Within r2SCAN, MnHgCuO4 [No. 63] is found to have a magnetic moment of 0.48 μB per atom.
KFeZr2O6 [Amm2] was studied in HSE06 (remark: not the ground state), where its magnetic moment equals 0.50 μB per atom.
RuBiFe2O6 [R3] was studied in r2SCAN, where its magnetic moment equals 0.10 μB per atom.
FeScLa2O6 [No. 148] (under 5 GPa) was studied in PBEsol+U, where its magnetic moment equals 0.50 μB per atom.
NiSrO2 [No. 63] (FM state) was studied in PBE, where its magnetic moment equals 0.13 μB per atom.
Within PBEsol, PtNi6Mn [No. 123] (remark: doubtful) is found to have a magnetic moment of 0.82 μB per atom.
In experiments on Co (Fm-3m), the saturation moment per atom is 1.7 μB (fcc, bulk phase value). β-Co was studied in PW91, where its magnetic moment equals 1.60 μB per atom.
In experiments on unstrained RuBaO3 (3C cubic perovskite, Pm-3m), the saturation moment per atom is 0.16 μB. Within r2SCAN, cubic perovskite RuBaO3 (using the BaFeO3 cell parameters) (remark: doubtful) is found to have a magnetic moment of 0.42 μB per atom.
In the lab, Pd3Co (phase not stated) shows a saturation moment per atom of 0.84 μB. Pd3Co [No. 123] was studied in rSCAN, where its magnetic moment equals 0.77 μB per atom.
HfNi2Al2 [Pbcm] was studied in PBE, where its magnetic moment equals 0.00 μB per atom.
Within LDA (VWN)+U, NiNa2O2 [No. 164] is found to have a magnetic moment of 0.30 μB per atom.
HfMnGa2 [Cmmm] was studied in PBE, where its magnetic moment equals 0.61 μB per atom.